compound	space group	system	functional	remark	result	expt.
Rb2NaLuF6	I4/m	-	r2SCAN+SOC	-	calculated minimum vertical band gap 5.822 eV	-
AlGaSe5	I-4, no. 82	at a pressure of 0.5 GPa	PBEsol	-	calculated minimum vertical band gap 1.733 eV	-
KRbLi2S2	P4mm, no. 99	-	DD-RSH-CAM	-	calculated minimum vertical band gap 4.949 eV	-
Hf3TiO8	C2/m, no. 12	-	RS-DDH	-	calculated minimum vertical band gap 4.500 eV	-
BaPdO3	P63mc, no. 186	-	DSH	-	calculated minimum vertical band gap 4.969 eV	-
MgZnO2	P4/mmm, no. 123	under uniaxial strain of -1% in the [110] direction	evGW0@r2SCAN	-	calculated minimum vertical band gap 5.330 eV	MgZnO2 (alloy, P63mc): band gap = 4.5 eV (film)
RbSiH2	C2, no. 5	+2% biaxial strain in (100), no Poisson relaxation	HSE06	-	calculated minimum vertical band gap 2.978 eV	-
Mg2Zn3S4Te	R3m, no. 160	(0001) plane strained biaxially by -1.5%	GW (G0W0 from r2SCAN)	-	calculated minimum vertical band gap 1.590 eV	-
PbHfO3	R3m, no. 160	-	HSE06	-	calculated minimum vertical band gap 4.094 eV	PbHfO3 (perovskite, Pbam): band gap = 3.4 eV (optical measurement)
BaHfAs2O8	P-3, no. 147	-	DD-r2SCANH+SOC	-	calculated minimum vertical band gap 7.995 eV	-
RhScBr6	C2, no. 5	-	LC-ωPBE	-	calculated minimum vertical band gap 8.324 eV	-
BeZnSnPbP4	I-4, no. 82	keeping the BeZnSnPbAs4 lattice	PBEsol	doubtful: the gap is so narrow that the bands may be crossed or inverted	calculated minimum vertical band gap 0.117 eV	-
Sr3PbSe4	Pmmm	-	HSE06	-	calculated minimum vertical band gap 2.665 eV	-
Ca2GeSe4	Ama2, no. 40	keeping the Sr2GeSe4 lattice	HSE06	-	calculated minimum vertical band gap 2.664 eV	-
InBN2	P-4m2, no. 115	(110) plane strained biaxially by -0.75%	EV93	-	calculated minimum vertical band gap 0.982 eV	-
MgSnO3	P21/m	+3% biaxial strain in the (001) plane	HSE06+D3(BJ)	-	calculated minimum vertical band gap 3.545 eV; ΔE vs. the undeformed cell 10.54 meV per atom; mean in-plane normal stress in the tension-positive convention 4.104 GPa	-